{"compound": "Mo2WSi6", "space_group": "C222, no. 21", "system": "under uniaxial strain of -1.5% in the [010] direction", "method": "PBEsol", "distance from Mo to its farthest first-shell neighbor [Å]": 2.660, "average transverse strain [%]": 0.284}
{"compound": "PtO2", "system": "isolated sheet", "method": "PBE", "electron affinity (EA) [eV]": 5.34}
{"compound": "PbMg2Se2S", "space_group": "Cmc21, no. 36", "method": "MS2", "conduction-band effective mass [m_e]": 0.96}
{"compound": "ordered SrZr0.5Ti0.5O3", "space_group": "Amm2, no. 38", "method": "MACE-MPA-0 (machine-learned potential)", "lowest Γ-point phonon frequency excluding acoustic modes (imaginary reported as negative) [cm^-1]": 62.34}
{"compound": "HfZrSe3Te", "space_group": "P3m1", "system": "+0.5% biaxial strain in the (0001) plane", "method": "r²SCAN+D3(BJ)", "mean density of states in a window of roughly ±0.2 eV centred on EF [states/eV per atom]": 0.121, "strain energy [meV per atom]": 0.499, "average of the two in-plane principal stresses (tension taken as positive) [GPa]": 0.615}
{"compound": "ordered Sn0.2Si0.8C", "space_group": "P3m1, no. 156", "system": "+3.38% shear, axes [1-100] and [11-20]", "method": "GW (G0W0@PBE)", "computed Eg^dir [eV]": 3.066}
{"compound": "rock-salt HfN", "space_group": "Fm-3m, no. 225", "method": "MACE-MPA-0 (machine-learned potential)", "volume per atom [Å³ per atom]": 11.6, "experiment": "volume = 11.53 Å³/atom (diffraction)"}
{"compound": "YGa7P8", "space_group": "P3m1, no. 156", "method": "MACE-MPA-0 (machine-learned potential)", "enthalpy of formation [eV per atom]": -0.47}
{"compound": "ordered Hg0.5Mg0.5S", "space_group": "P3m1, no. 156", "method": "BLYP", "computed Eg^dir [eV]": 0.801}
{"compound": "ZrMg2O4", "space_group": "Imma, no. 74", "method": "PBEsol", "enthalpy of formation [eV per atom]": -3.06}
{"compound": "WC-type MoP", "system": "(10-10) in-plane biaxial strain of -3%", "method": "r2SCAN", "mean density of states in a window of roughly ±0.2 eV centred on EF [states/eV per atom]": 0.386, "average vF [10⁵ m/s]": 6.251, "strain energy [meV per atom]": 41.49, "average of the two in-plane principal stresses (tension taken as positive) [GPa]": -15.65}
{"compound": "PdS2", "space_group": "P-3m1", "method": "PBE+D3(BJ)", "volume per atom [Å³ per atom]": 16.6, "experiment": "PdS2 (Pbca): volume = 18.99 Å³/atom (diffraction)"}